Calculated properties

[GGA-PBEsol] chalcopyrite ZnSiP2 (I-42d), -0.8% biaxial strain in the (110) plane: hole eff. mass (directional harmonic avg.) = 0.268 m₀, energy relative to the unstrained structure = 1.482 meV/atom, average in-plane stress (σ_xx + σ_yy)/2 (tensile > 0) = -1.597 GPa; vs experimental value: unstrained ZnSiP2 (I-42d): hole mass = 0.4 m_e
[rev-vdW-DF2] Ga2B2N3As (P3m1), pressure: 2 GPa: N(E) within ~0.2 eV of E_F = 0.211 states/eV per atom
[LDA] magnesium indium sulfide (P6_3mc), +1% uniaxial deformation along [1-100]: calculated direct band gap = 0.546 eV
[GGA-PBEsol] CoAg (R-3m), (0001) in-plane biaxial strain of +0.8%: atomic volume = 13.8 A^3/atom
[evGW0@r2SCAN] CsNbI5Cl (P1), on the lattice of RbNbI5Cl: calculated direct band gap = 1.933 eV
[MACE-MPA-0 (machine-learned potential)] MnAl (P4/mmm), -2.25% uniaxial strain along [001]: atomic volume = 13.3 A^3/atom
[r²SCAN] Pt6ZnSb (P4/mmm), (001) in-plane biaxial strain of +1.2%: lattice strain Δd/d_0 of the (001) planes = -1.555 %
[GGA-PBEsol] Na2PdS2 (Cmc2_1): atomic volume = 19.7 A^3/atom
[HSE] TaTi5C4 (P3m1): atomic volume = 12.3 A^3/atom
[SCAN] ScIn3N4 (P-43m): atomic volume = 15.3 A^3/atom
[GGA-PBEsol] TiV2Ta3Ge3 (Amm2): atomic volume = 15.3 A^3/atom
[optB88-vdW] Sn3SSeTe (C2): atomic volume = 30.4 A^3/atom
[rSCAN] GaAl5P4As2 (Cm): hole eff. mass (directional harmonic avg.) = 0.379 m₀
[r²SCAN] Sr2Au3AlPb4 (P-4m2): N(E) within ~0.2 eV of E_F = 0.363 states/eV per atom
[r²SCAN] LuHfZr2N4 (P2/m): lowest optical phonon frequency at Γ (imaginary shown as negative) = 119.7 cm⁻¹
[PET-OMat-S (machine-learned potential)] Y2HfCu6 (P6/mmm): E_form = -0.17 eV/atom
[mTASK] Cs3KRb2Se6 (Imm2): calculated bandgap = 2.86 eV
[TM] TaAu6Sb (P4/mmm): N(E) within ~0.2 eV of E_F = 0.735 states/eV per atom
[MACE-MPA-0 (machine-learned potential)] Ni2AgAl3 (P3m1): elastic modulus C44 = 37.33 GPa, Hill-averaged Poisson ratio = 0.341, longitudinal wave velocity of the polycrystalline aggregate = 5.044 km s⁻¹, transverse sound velocity v_t of the polycrystalline aggregate = 2.478 km s⁻¹, θ_D from elastic constants = 342.3 K
[GGA-PBEsol] TiTa4Fe5 (P4/mmm): atomic volume = 13.6 A^3/atom
[r²SCAN] VNi6Si (P4/mmm), -0.8% uniaxial deformation along [100]: calculated bandgap = 0.00 eV
[CHGNet 0.3.0 (machine-learned potential)] nickeline (nickel arsenide), (0001) in-plane biaxial strain of +1.5%: atomic volume = 14.5 A^3/atom; vs experimental value: unstrained NiAs (P63/mmc): volume = 14.07 Å³/atom (diffraction)
[r2SCAN-L] Ti4Fe (I4/m) (remark: doubtful: it includes the strain energy of another functional's geometry): E_form = -0.12 eV/atom
[HSE06+D3] beta-indium monoselenide (P6_3/mmc), +2% uniaxial deformation along [0001]: calculated bandgap = 1.41 eV; vs experimental value: unstrained InSe (P63/mmc): band gap = 1.34 eV (single crystal, 17 K, optical absorption edge)